DFT results

- Sr2ScBiO6 (I4/m, #87): PBEsol heat of formation -2.51 eV atom⁻¹
- BaPbLu4O8 (Amm2, #38): PBEsol (remark: without LO-TO splitting) highest Γ-point phonon frequency 574 1/cm
- ScHfV2P2 (I4mm, #107): r2SCAN+SOC theoretical bandgap 0.00 eV
- Al3BP3Sb (P3m1, #156), at p = 6 GPa: r2SCAN lowest optical phonon frequency at Γ (imaginary shown as negative) 42.98 1/cm
- Cd2Sn2SSe3 (Pmm2): r2SCAN V/N 24.6 A^3/atom
- Na2In2S3Se (C2, #5), using the Ag2In2S3Se cell parameters: HSE06 theoretical bandgap 3.17 eV [measured: unstrained NaInS1.5Se0.5 (alloy, R-3m): band gap = 2.89 eV (optical reflectance)]
- AgSbF6 (R-3): HSE06 elastic constant C33 10.87 GPa, elastic constant C44 6.25 GPa, Poisson's ratio (Hill) 0.167, longitudinal wave velocity of the polycrystalline aggregate 1.555 km s⁻¹, v_t (polycrystal) 0.983 km s⁻¹, elastic-constant Debye temperature T_D 119.4 K
- Mg2LaTaSe6 (R-3, #148): PBEsol heat of formation -1.11 eV atom⁻¹
- CdHgS2 (P3m1), 1 + 1 superlattice: r2SCAN D_calc 6.085 g/cc, average distance from each atom to its closest neighbor 2.553 Å, lattice parameter a 4.181 Å, lattice parameter c 6.797 Å, average distance between Cd and its 4 nearest neighbours 2.548 Å, average distance between Hg and its 4 nearest neighbours 2.566 Å
- CsNbBr6 (R-3m): PBEsol V/N 36.8 A^3/atom
- LaFe2C2 (I4/mmm): MS1 V/N 12.2 A^3/atom
- TiRhZn (P4mm): PBEsol (remark: without LO-TO splitting) highest Γ-point phonon frequency 295 1/cm
- TaCuPtPd (I-4m2, #119): HISS V/N 14.6 A^3/atom
- TaRuSi (Cmcm, #63), using the TaCoSi cell parameters: r2SCAN density of states within about 0.2 eV of the Fermi energy 0.724 states/eV per atom, directionally averaged bare plasma frequency 4.818 eV, ρ_0λ averaged over transport directions 9.255 10⁻¹⁶ Ω m²
- Ba4Si3GeO12 (P1, #1): HSE06 heat of formation -2.91 eV atom⁻¹
- Ti3CuAl2 (P3m1): PBEsol B_0 111 GPa
- Na2MnSnS4 (I-4, #82): PBEsol conduction-band effective mass 1.28 m0
- SrMgMnPt2 (I-4m2): r2SCAN (remark: not the ground state; without LO-TO splitting) highest Γ-point phonon frequency 274 1/cm
- TaNbPt2Pd8 (C2/m, #12): r2SCAN D_calc 13.73 g/cc, average distance from each atom to its closest neighbor 2.734 Å, lattice parameter a 7.870 Å, b-axis lattice constant 7.950 Å, lattice parameter c 6.179 Å, conventional-cell β 108.6 degrees
- Mg2ScPd2 (C2/m, #12), -0.8% axial strain in the [001] direction: PBEsol distance from magnesium to the furthest atom in its first coordination sphere 3.401 Å, mean transverse strain ε_trans 0.360 %
- O1-NiO2 (P-3m1): rev-vdW-DF2 V/N 9.8 A^3/atom
- RaTiO3 (Pm-3m): PBEsol Poisson's ratio (Hill) 0.236, longitudinal wave velocity of the polycrystalline aggregate 6.280 km s⁻¹, v_t (polycrystal) 3.692 km s⁻¹, elastic-constant Debye temperature T_D 517.8 K
- Ta4NbCN4 (P3m1, #156): MACE-MPA-0 (machine-learned potential) lowest optical phonon frequency at Γ (imaginary shown as negative) 57.53 1/cm
- InAlPSb (P2221): LDA V/N 26.3 A^3/atom
- Ti2Zn5Ir (I4/mmm): PET-OMAD-S (machine-learned potential) V/N 14.2 A^3/atom
- Zr3C2 (C2/m), on the lattice of Ti3C2: PBEsol electron-phonon mass enhancement parameter λ 0.403, electron mean free path (EMFP) at 300 K 5.948 nm
- MgHg2Te3 (Imm2, #44), at p = 4 GPa: PBEsol+D3(BJ) (remark: doubtful: it relaxed to a cell whose proportions differ from the given one's by over 8%) theoretical bandgap 0.77 eV
- Ba2InBiO6 (Fm-3m, #225): MACE-MPA-0+D3(BJ) (machine-learned potential) heat of formation -2.14 eV atom⁻¹
- Mg2Hg2STe3 (R3m, #160): PBEsol theoretical bandgap 0.00 eV
- PtNi (R-3m), +1% biaxial strain in the (11-20) plane, other dimensions held: PBEsol+DMFT theoretical bandgap 0.00 eV [measured: unstrained Pt0.5Ni0.5 (alloy, disordered fcc, Fm-3m): band gap = 0 eV (a metal, no gap)]
- Ta2Ge (I4/mmm, #139): PET-MAD-S 1.6 (machine-learned potential) lowest optical phonon frequency at Γ (imaginary shown as negative) 130.1 1/cm
- ScSi2 (P21/m, #11): LDA theoretical bandgap 0.00 eV